Calculated properties

formula	symmetry	system	measured	theory	remark	calculated band gap [eV]
Ni2CuZn	C2/m	on the lattice of Ir2CuZn	-	DFT-HSE06	-	0.00
ordered Ba₀.₅Sr₀.₅Cu	P4/mmm	constrained to the BaSrZn₂ lattice	-	rMS-RPBEl	-	0.00
MgCd2ZnSe4	P-42m	-	-	DFT-HSE06	-	2.11
AgInSe	Cmcm	constrained to the KInSe lattice	-	HISS	-	0.00
CsPbCO₃F	P-6m2	-	band gap 4.1 eV (experimental value quoted from Tran et al. 2014)	DFT-HSE06	-	4.72
ordered ZnSe₀.₇₅Te₀.₂₅	I-42m	-	-	HISS+SOC	-	2.43
Mg3ZnO4	Imm2	-	-	DFT-PBEsol	-	2.40
ZnGaAlS₂O₂	C2	-1% (001) biaxial strain	-	DFT-HSE06	-	2.51
alpha-cristobalite SiO₂	P4₁2₁2	+1% biaxial strain in (001), no Poisson relaxation	unstrained SiO2 (amorphous): band gap 9.3 eV (photoconductivity)	DFT-PBEsol	-	5.51
HgBe₃S₂Se₂	Pmm2	-	-	evGW0@r2SCAN	-	2.74
CdTl₄P₄S	R3m	-	-	HISS	-	0.24
ordered Cd₀.₅Zn₀.₅Se	P-4m2	-1% (001) biaxial strain	unstrained Cd0.5Zn0.5Se (alloy, F-43m): band gap 2.1 eV (experimental value quoted from Adachi's 2009 compilation)	r2SCAN0	-	2.75
Al2PSb	R3m	at 2 GPa	-	DFT-HSE06	-	0.86
AuRhS2	R-3m	-	-	DFT-HSE06	-	1.68
PbZnSSe	P6₃mc	-	-	r2SCAN-L	-	0.83
Ti2Ni3	C2/m	-	-	HSEsol	doubtful: it relaxed to a cell whose proportions differ from the given one's by over 8%	0.00